Calculations on antiperovskite tetracobalt nitride with GGA-PBE yield a DOS near E_F (about ±0.2 eV) of 1.349 states/eV per atom, a spin polarisation in the vicinity of the Fermi level of -80.90 % and a max. atomic spin moment m_s of 1.930 μB. Measurements on Co4N (Pm-3m) find an ordered moment of 1.48 μB (film, for Co, 300 K, XMCD).

Calculations on Ni2Pd2GeSi3 (space group Pm) with WC yield a DOS near E_F (about ±0.2 eV) of 0.304 states/eV per atom.

Calculations on MnTiPb2O6 (space group P4/mmm) (under uniaxial strain of -1.6% in the [110] direction) with LDA yield a DOS near E_F (about ±0.2 eV) of 0.153 states/eV per atom, a spin polarisation in the vicinity of the Fermi level of 81.37 %, a max. atomic spin moment m_s of 2.534 μB, a strain energy of 2.583 meV atom⁻¹ and an applied uniaxial stress (σ > 0 for tension) of -4.436 GPa.

Calculations on Zr2Ge2TeO (space group P4mm) with r²SCAN (remark: doubtful) yield a DOS near E_F (about ±0.2 eV) of 0.143 states/eV per atom.

With r²SCAN, we obtain for Ni4SiGe3 (space group Pm) a DOS near E_F (about ±0.2 eV) of 0.249 states/eV per atom.

With rev-vdW-DF2, we obtain for TaWTe4 (space group P-6m2) a DOS near E_F (about ±0.2 eV) of 0.545 states/eV per atom.

With PW91, we obtain for Pt2CoSi6 (space group I4/mmm) a DOS near E_F (about ±0.2 eV) of 0.173 states/eV per atom.

With GGA-PBE, we obtain for Cu2Ni2Ru (space group C2/m) (+3% biaxial strain parallel to (100)) a DOS near E_F (about ±0.2 eV) of 1.047 states/eV per atom, a spin polarisation in the vicinity of the Fermi level of -23.83 % and a max. atomic spin moment m_s of 1.051 μB.

With WC, we obtain for LiCo4PBi2 (space group P4/mmm) (remark: doubtful) a DOS near E_F (about ±0.2 eV) of 1.111 states/eV per atom.

With revPBE, we obtain for NiPdCoRu (space group Pmmm) (+3% biaxial strain parallel to (001)) a DOS near E_F (about ±0.2 eV) of 1.267 states/eV per atom, a spin polarisation in the vicinity of the Fermi level of -30.78 % and a max. atomic spin moment m_s of 1.926 μB.

Calculations on Ge2InGaTe5 (space group P3m1) (+2.25% biaxial strain parallel to (0001)) with LDA (remark: doubtful) yield a DOS near E_F (about ±0.2 eV) of 0.335 states/eV per atom.

With GGA-PBE, we obtain for B2 FeCo (space group Pm-3m) a DOS near E_F (about ±0.2 eV) of 0.716 states/eV per atom, a mean Fermi velocity ⟨v_F⟩ of 3.909 10⁵ m/s, a spin polarisation in the vicinity of the Fermi level of -56.01 % and a max. atomic spin moment m_s of 2.783 μB. As measured, it has an ordered moment of 2.9 μB (for Fe).

With GGA-PBEsol, we obtain for NiScLaO4 (space group I4mm) a DOS near E_F (about ±0.2 eV) of 0.259 states/eV per atom, a spin polarisation in the vicinity of the Fermi level of -61.56 % and a max. atomic spin moment m_s of 0.323 μB.

With GGA-PBE, we obtain for TiTaRuCo (space group P4mm) a DOS near E_F (about ±0.2 eV) of 0.689 states/eV per atom, a mean Fermi velocity ⟨v_F⟩ of 3.000 10⁵ m/s, a spin polarisation in the vicinity of the Fermi level of 29.47 %, a max. atomic spin moment m_s of 1.299 μB, a directionally averaged bare plasma frequency of 4.146 eV and an in-plane Drude plasma frequency of 4.253 eV.

With vdW-DF2, we obtain for HfIn2CdO6 (space group P-6m2) (using the MgIn2HfO6 cell parameters) a DOS near E_F (about ±0.2 eV) of 0.111 states/eV per atom.

With r²SCAN, we obtain for SnAl2BaO6 (space group P4/mmm) a DOS near E_F (about ±0.2 eV) of 0.132 states/eV per atom.

With r²SCAN, we obtain for Ni2PdPtGe4 (space group Pm) (remark: doubtful: the average over energy may be far from the value at the Fermi level itself, and can even change the other way) a DOS near E_F (about ±0.2 eV) of 0.284 states/eV per atom.

Calculations on AgRbF3 (space group Pm-3m) (under uniaxial strain of -0.5% in the [111] direction) with LDA yield a DOS near E_F (about ±0.2 eV) of 0.256 states/eV per atom, a strain energy of 0.061 meV atom⁻¹ and an applied uniaxial stress (σ > 0 for tension) of -0.215 GPa.

With revTPSS, we obtain for InBP2 (space group P-3m1) a DOS near E_F (about ±0.2 eV) of 0.227 states/eV per atom.

With GGA-PBEsol, we obtain for AlInCO (space group P3m1) (+2.4% biaxial strain parallel to (0001)) (remark: doubtful: the average over energy may be far from the value at the Fermi level itself, and can even change the other way) a DOS near E_F (about ±0.2 eV) of 0.138 states/eV per atom.

With GGA-PBE, we obtain for Ba2AsTaO6 (space group P4/mmm) a DOS near E_F (about ±0.2 eV) of 0.050 states/eV per atom.

Calculations on Cd3B2Pb3C2 (space group P-6m2) (using the Cd3B2Sn3C2 cell parameters) with SCAN yield a DOS near E_F (about ±0.2 eV) of 0.360 states/eV per atom.

Calculations on A15 vanadium-gallium (under uniaxial strain of +2.25% in the [001] direction) with GGA-PBE yield a DOS near E_F (about ±0.2 eV) of 1.835 states/eV per atom, a strain energy of 2.687 meV atom⁻¹ and an applied uniaxial stress (σ > 0 for tension) of 2.726 GPa.

With GGA-PBE, we obtain for TaCSi (space group P3212) a DOS near E_F (about ±0.2 eV) of 0.335 states/eV per atom.

With GGA-PBE, we obtain for NiPtSi2 (space group Pmn21) (-1.6% biaxial strain parallel to (100)) a DOS near E_F (about ±0.2 eV) of 0.268 states/eV per atom, a strain energy of 4.827 meV atom⁻¹ and a mean in-plane stress σ_∥ (positive = tensile) of -3.661 GPa.

Calculations on Zn2La (space group Imma) with GGA-PBE yield a DOS near E_F (about ±0.2 eV) of 0.848 states/eV per atom.

Calculations on CrGe2Se3 (space group Immm) with r²SCAN yield a DOS near E_F (about ±0.2 eV) of 0.248 states/eV per atom, a spin polarisation in the vicinity of the Fermi level of 99.54 % and a max. atomic spin moment m_s of 3.807 μB.

With GGA-PBE, we obtain for BiAlSr2O6 (space group P4/mmm) (remark: doubtful) a DOS near E_F (about ±0.2 eV) of 0.158 states/eV per atom.

Calculations on Mg2Pt (space group Fm-3m) with GGA-PBEsol yield a DOS near E_F (about ±0.2 eV) of 0.287 states/eV per atom, a Voigt–Reuss–Hill shear modulus of 26.98 GPa, a Young's modulus (Voigt–Reuss–Hill average) of 72.28 GPa, a c11 of 118.6 GPa, a c12 of 53.23 GPa and a c44 of 23.73 GPa.

Calculations on InGa (space group Aem2) with LAK yield a DOS near E_F (about ±0.2 eV) of 0.201 states/eV per atom.

With GGA-PBE, we obtain for PdLi (space group R-3m) a DOS near E_F (about ±0.2 eV) of 0.338 states/eV per atom and a mean Fermi velocity ⟨v_F⟩ of 7.329 10⁵ m/s.

Calculations on TaNbAl6 (space group P4/mmm) (+1% biaxial strain in the (001) plane) with GGA-PBEsol yield a DOS near E_F (about ±0.2 eV) of 0.136 states/eV per atom, a strain energy of 3.104 meV atom⁻¹ and a mean in-plane stress σ_∥ (positive = tensile) of 3.225 GPa.